Calculated properties

- Hf3TiN2 (Amm2), +1% biaxial strain in the (001) plane: DFT (PBEsol) volume per atom 14.5 Å³/atom
- Pd8SeS (P-4), uniaxial [100] strain of -0.8%: SevenNet-l3i5 (machine-learned potential) volume per atom 15.8 Å³/atom
- Na3InCl6 (R3): hybrid DFT (HSE06) volume per atom 25.5 Å³/atom
- Y4AlS3 (I4/mmm): DFT (LDA) volume per atom 21.0 Å³/atom
- CrGeAl2 (I4/mmm): BEEF-vdW volume per atom 14.8 Å³/atom
- InSnSb (R3m): DFT (r2SCAN) volume per atom 29.8 Å³/atom
- TaNb2MoW12 (Fmmm), under 8 GPa: DFT (PBEsol) volume per atom 15.5 Å³/atom
- WCuAl (Imma): DFT (r2SCAN) volume per atom 13.3 Å³/atom
- Ag3TlZrS4 (P-43m), -1% isotropic strain within the (001) plane: DFT (r2SCAN) volume per atom 27.1 Å³/atom
- Co6Ga5Al (Cmmm): MACE-MPA-0 (machine-learned potential) volume per atom 11.9 Å³/atom
- BAlN2 (Pca21), +1.5% isotropic strain within the (001) plane: TPSS volume per atom 8.1 Å³/atom
- Mg2Hg2SSe3 (R3m): DFT (r2SCAN) volume per atom 27.0 Å³/atom
- PdPt3Si4 (P-1): PET-OMat-S (machine-learned potential) volume per atom 15.3 Å³/atom
- rutile SnO2, +1.5% isotropic strain within the (100) plane: AM05 volume per atom 12.4 Å³/atom; vs experimental value: unstrained SnO2 (P42/mnm): volume 11.92 Å³/atom (diffraction)
- Pt3ZnPbSb (Cm): SevenNet-l3i5 (machine-learned potential) volume per atom 20.4 Å³/atom
- Ru6Al4SiGe (C2/m): DFT (PBEsol) volume per atom 13.0 Å³/atom